Calculated properties

We ran PBEsol on R-Nb2O5 (space group C2/m) (-1% uniaxial strain along [001]) and found that its volume per atom is 13.8 Å3/atom. Measurements on unstrained Nb2O5 (C2/m) find a volume of 14.64 Å³/atom (diffraction).